DFT results

[MS2] rutile TiO2 [P42/mnm]: G (polycrystalline average) = 118 GPa, aggregate Young's modulus = 303 GPa, polycrystalline Poisson's ratio ν = 0.281, elastic stiffness c11 = 286 GPa, elastic stiffness c12 = 192 GPa, elastic stiffness c13 = 163 GPa; vs experiment: shear modulus = 108.1 GPa (rutile), Young's modulus = 283 GPa (rutile, ceramic), Poisson's ratio = 0.28 (rutile), C11 = 271.43 GPa (rutile, single crystal, 298 K), C12 = 176 GPa (rutile, single crystal, 293 K), C13 = 149.57 GPa (rutile, single crystal, 298 K)
[PBE] alpha-SnS [Pnma, no. 62]: electronic dielectric constant = 13.3; vs experiment: electronic permittivity = 19 (single crystal, along b, 300 K, oscillator fit to polarised far-infrared reflectivity)
[HSEsol] Heusler Fe2MnSi: cell volume per atom = 12.2 Å3/atom; vs experiment: volume = 10.92 Å³/atom (diffraction)
[HSE06] antifluorite K2Se [Fm-3m, no. 225]: calculated Eg^dir = 3.10 eV
[r2SCAN0] Li3N [P6/mmm]: calculated E_gap = 3.00 eV; vs experiment: band gap = 2.2 eV (300 K)
[HSE06+D3] Bi2ZnB2O7 [Pba2, no. 32]: lattice constant a = 10.752 Å, b lattice parameter = 10.916 Å, c = 4.866 Å; vs experiment: a = 10.823, b = 11.016, c = 4.884 Å (293 K, diffraction, on the paper's own axes)
[r2SCAN+D4] GaBr3 [P21/c]: calculated E_gap = 3.77 eV
[HSE06] half-Heusler TiCoSn: cell volume per atom = 18.0 Å3/atom; vs experiment: volume = 18.08 Å³/atom (diffraction)